Simulation summary

Compound; Space group; Theory; Cell volume per atom [Å³ per atom]; observed
NbCd3; Pm-3m; DFT-r2SCAN; 19; volume = 18.72 Å³/atom (diffraction)
KCu4As2; R-3m; DFT-PBE; 18; -
NaLiWO4; No. 74; DFT-PBE; 13; -
La2Ni2In; Cmmm; DFT-r2SCAN; 23; -
SbAsO3; No. 14; DFT-r2SCAN; 18; volume = 16.33 Å³/atom (diffraction)
Li2Zn2W3O12; No. 1; DFT-r2SCAN; 14; -
hafnium trihydride; No. 225; DFT-r2SCAN; 7; -
ZnP2O6; Cc; r2SCAN+rVV10; 13; volume = 13.17 Å³/atom (293 K, diffraction)
ordered CaZr0.5Ti0.5O3; No. 146; r2SCANh; 13; -
Cu3Al4ZrO12; No. 204; DFT-r2SCAN; 9; -
GdMgRh2; No. 225; DFT-PBE; 18; -
Pb2CdRuO6; C2/m; DFT-r2SCAN; 13; -